Relaxed structures from a DFT study of ZnTe (F-43m) with In on 6.25% of the Zn sites (1.1×10²¹ cm⁻³); periodic array of neutral dopants, at the undoped r2SCAN+rVV10 lattice

They can include metastable forms, forms that only their symmetry keeps from distorting, and reference structures, such as a clean host or a free molecule. Many lattices were held, and may come from another functional.

A doped cell (InZn15Te16, net moment 0.9 μB), relaxed in r2SCAN on the undoped crystal's lattice:
{"group": "I-43m", "cell": {"a": 12.163}, "sites": [["In", "2a", 0, 0, 0], ["Te", "8c", 0.1376, 0.1376, 0.1376], ["Te", "24g", 0.1232, 0.1232, 0.6256], ["Zn", "6b", 0, 0, 0.5], ["Zn", "24g", 0.0006, 0.2538, 0.7462]]}
